Calculated properties

formula & space group & system & functional & remark & result & expt. \\
\hline
brucite MgH2O2 & - & - & PBE+D3(BJ) & - & volume 7.9 Å³ per atom & volume = 8.15 Å³/atom (diffraction) \\
NiTa3 & No. 221 & - & EAM (force field) & without LO-TO splitting & top optical phonon 204 cm⁻¹ & - \\
B2 AlRu & - & - & r²SCAN & - & density of states within about 0.2 eV of the Fermi level 0.747 states/eV per atom; mean Fermi velocity 5.860 10⁵ m/s; Drude plasma energy (mean over directions) 8.025 eV; resistivity times mean free path, ρλ (mean over directions) 5.566 10⁻¹⁶ Ω m² & - \\
ordered CdS0.5Se0.5 & No. 156 & - & GGA-PBEsol & - & energy of formation -0.58 eV per atom & - \\
alpha-GeTe & R3m & +3% biaxial strain in the (11-20) plane, other dimensions held & CHGNet 0.3.0 (machine-learned potential) & - & lowest optical phonon at the zone centre (negative if imaginary) 72.71 cm⁻¹ & - \\
HgNa2O2 & No. 139 & (001) biaxial strain, ε = -3% & r²SCAN & - & energy relative to the unstrained cell 10.38 meV/atom; mean in-plane stress, positive in tension -3.657 GPa & - \\
cubic SrF2 & Fm-3m & - & HSE06@PBE & - & computed band gap 9.10 eV & - \\
ordered Sc0.5In0.5N & No. 115 & - & WC & - & computed band gap 1.24 eV & - \\